First-principles data

Task: estimate the HSE result for Ge5SnN8 in R-3m.
Answer: calculated E<sub>gap</sub> 2.64 eV

Q: What does HSE06@PBE give for Mg<sub>2</sub>SnGeN<sub>4</sub> in Pc (-2% uniaxial strain along [001])?
A: The calculated E<sub>gap</sub> is 3.00 eV.

Q: What does GW (G₀W₀@PBE) give for In<sub>2</sub>GaAlN<sub>4</sub> in Cm?
A: The calculated E<sub>gap</sub> is 1.22 eV.

Experiment gives GaN (P63mc) a band gap of 3.39 eV (300 K).
Task: estimate the GGA-PBE result for GaN in P6<sub>3</sub>/mmc (remark: doubtful: the pseudopotential, basis or grid may have caused an error).
Answer: calculated E<sub>gap</sub> 1.27 eV

As measured, GaTe0.5Se0.5 (alloy, monoclinic, C2/m) has a band gap of 1.8 eV (nanostructure, photoluminescence).
Task: estimate the GW (G₀W₀@PBE) result for Ga2TeSe in P-6m2 (at 2 GPa) (remark: doubtful: the step to a band edge, which was taken from another method's bands, may not hold here).
Answer: calculated E<sub>gap</sub> 0.71 eV

Task: estimate the HSE result for GeBi<sub>2</sub>Se<sub>2</sub>Te<sub>2</sub> in I-4m2 (remark: doubtful: the step to a band edge, which was taken from another method's bands, may not hold here).
Answer: calculated E<sub>gap</sub> 0.00 eV

In experiments on PbHfO3 (perovskite, Pbam), the band gap is 3.4 eV (optical measurement).
Task: estimate the MS2 result for cubic PbHfO<sub>3</sub> in Pm-3m.
Answer: calculated E<sub>gap</sub> 2.48 eV

Q: What does PBE0@PBE give for Zr<sub>3</sub>Si<sub>3</sub>N<sub>8</sub> in R3 (-1% uniaxial strain along [0001])?
A: The calculated E<sub>gap</sub> is 4.47 eV.